compound; space group; case; theory; result; experimental value
rhombohedral lutetium titanium nitride (LuTiN2); R-3m, #166; -; DFT-r2SCAN; magnetic moment per atom 0.00 Bohr magnetons per atom; -
orthorhombic rubidium copper tantalum selenide (Rb2CuTaSe4); Fddd, #70; -; r²SCAN+rVV10; V/N 30.2 Å³/atom; volume 31.01 Å³/atom (diffraction)
orthorhombic intermetallic Ni2InSn3; Fmm2, #42; -; DFT-r2SCAN; "spectrally averaged (700–1350 nm) volume-normalised absorption of a small nanosphere in water 3.8 μm² per μm³; spectrally averaged (400–700 nm) volume-normalised absorption of a small nanosphere in water 10.6 μm² per μm³"; -
cubic manganese indium oxide (Mn2In2O7); Fd-3m, #227; -; r²SCAN+U; V/N 10.5 Å³/atom; -
ZrO(SO4); C2/c; element: O; DFT-r2SCAN; avg. screening shift (O 1s) 2.54 eV; -
cubic cesium potassium gallium fluoride (Cs2KGaF6); Fm-3m, #225; -; DFT-r2SCAN; "ε_inf 2.22; lowest optical phonon frequency at Γ 69 cm-1; ω_max(Γ) with LO–TO splitting 523 cm-1; average polar-mode frequency ⟨ω⟩ 112 cm-1"; -
rhombohedral Zr3N4 (trizirconium tetranitride); R-3m, #166; -; r²SCAN+rVV10; "crystal density 6.39 g/cm^3; formation energy with respect to competing phases 50 meV per atom; cohesive energy of the solid 7.13 eV/atom"; Zr3N4 (cubic (c-Zr3N4), I-43d): density 7.15 g/cm³
tetragonal BrMg4S2Sb; I-42m, #121; -; DFT-HSE06; calculated direct gap E_g^dir 2.15 eV; -
Mn3GeC; R-3m; -; DFT-PBE; V/N 11.2 Å³/atom; Mn3GeC (I4/mcm): volume 11.68 Å³/atom (diffraction)
rock-salt chromium(III) nitride; -; element: Cr; r²SCAN+U (U by linear response); r2SCAN+U band gap (own U, no V) 1.58 eV; -
NaBa2Mg2Sb2As; P63/mmc; gap: HSE06, wavelength: 589, thickness: 50; r²SCAN with independent particles and HSE06's gap, at long wavelengths; "long-wavelength refractive index (IPA) 2.93; long-wavelength birefringence in the independent-particle approximation 0.060"; -
rhombohedral CoF6Ge; R-3, #148; -; r²SCAN+U; calculated direct gap E_g^dir 4.13 eV; -
In3Si2H2S3; P21/m; -; DD-RSH-CAM with spin-orbit coupling; calculated minimum direct energy gap less the fundamental gap with the dielectric-dependent range-separated hybrid DD-RSH-CAM 0.00 eV; -
La3NiPd4; P-6; -; a learned potential, which relaxed it where DFT didn't; "MLIP equilibrium volume V_0 21.34 Å³/atom; ML-potential formation energy at its own relaxed geometry -0.738 eV/atom; energy above hull (E_hull) from relaxation with only a machine learning interatomic potential 30 meV per atom"; -
tetragonal lanthanum hydride (La2H5); I41/amd, #141; -; r²SCAN+rVV10; V/N 12.5 Å³/atom; -
tetragonal CeHN; P4/nmm, #129; -; the Bethe-Salpeter equation (on r²SCAN's bands); "E_b^BSE (lowest singlet exciton) 0.114 eV; splitting between the lowest singlet and the lowest bright exciton 87 meV"; -